Calculations on tetragonal Hf2 O8 Si1 Sn1 (I-4m2) with PBE0 yield a theoretical lowest direct band-gap energy E_dir of 6.221 eV.
Calculations on rhombohedral Al2 P1 Sb1 (R3m) with PET-MAD-S 1.6 (machine-learned potential) yield an enthalpy of formation of -0.40 eV atom⁻¹.
With HSE06@PBE, we obtain for monoclinic Cd1 Mg1 S4 Zn2 (Cm) a theoretical energy gap of 3.09 eV.
With DFT (PBEsol), we obtain for orthorhombic Al4 As1 P2 Sb1 (Pmm2) an a of 4.025 Å, a lattice parameter b of 8.061 Å, a c-axis lattice parameter of 5.682 Å, a volumetric mass density of 3.301 g cm⁻³, a mean nearest-neighbour distance of 2.434 Å and a shortest Al–neighbor distance in the first coordination shell of 2.405 Å.
With PBE+U, we obtain for Sr2MnCu2O5 (Cmmm) a theoretical band gap on the k-point mesh, which may exceed the true gap (0 if below 0.1 eV) of 0.40 eV.
Experimentally, GaN (P63mc) has a Debye temperature of 636 K (wurtzite, 0 K, from elastic constants, derived from measured elastic constants). With AM05, we obtain for alpha-GaN a θD from elastic constants of 621.6 K.
With DFT (LDA), we obtain for 3C-GeC (+1.2% [111] uniaxial strain) (remark: doubtful: it includes the strain energy of another functional's geometry) a strain energy Es of 8.523 meV per atom.
With DFT (PBEsol), we obtain for rhombohedral Al3 Lu1 O6 (R3) (constrained to the GaAl3O6 lattice) (remark: without LO-TO splitting) a highest Γ-point phonon frequency of 817 cm⁻¹.
With DFT (PBEsol), we obtain for tetragonal Ag1 Co1 Cu1 (I4mm) (under an applied pressure of 3 GPa) a net magnetic moment μ of 0.53 μ_B/atom.
Calculations on marcasite-type FeSe2 with B3LYP yield a theoretical lowest direct band-gap energy E_dir of 2.507 eV.
Calculations on zinc-blende MgSe (constrained to the AgSe lattice) with DFT (PBEsol) yield a mean nearest-neighbour distance of 2.529 Å and an average distance from the Mg site to its 4 nearest neighbors of 2.529 Å.
Experiment gives CoAl (β, Pm-3m) at ambient pressure a = 2.854 Å. Experiment gives CoAl (cubic, Pm-3m) at ambient pressure a density of 6.04 g/cm³ (theoretical density). With DFT (r2SCAN), we obtain for β-CoAl (under an applied pressure of 10 GPa) an a of 2.779 Å, a volumetric mass density of 6.650 g cm⁻³, a mean nearest-neighbour distance of 2.406 Å, a shortest Al–neighbor distance in the first coordination shell of 2.406 Å, a longest Al bond length in the first coordination shell of 2.406 Å and a ΔV/V0 of -4.453 %.
Calculations on tetragonal Fe2 Ni1 Ru1 (P4/mmm) with DFT (PBE) yield a N(E) within ~0.2 eV of EF of 1.697 states/eV per atom, a spin polarization near EF of -24.12 % and a largest atomic spin magnetic moment of 2.708 Bohr magnetons.
With MACE-MPA-0+D3(BJ) (machine-learned potential), we obtain for Rb5SeCl3 (P-62m) (remark: without LO-TO splitting) a highest Γ-point phonon frequency of 170 cm⁻¹.
With r2SCAN+rVV10, we obtain for tetragonal Ga2 N1 P1 (P-4m2) a volume of 15.4 Å³/atom.
With DFT (PBEsol), we obtain for hexagonal Hf6 Ni1 Sb2 (P-62m) (biaxial ε∥ = -1%, (0001) plane) a N(E) within ~0.2 eV of EF of 0.630 states/eV per atom and a mean in-plane stress σ∥ (positive = tensile) of -2.463 GPa.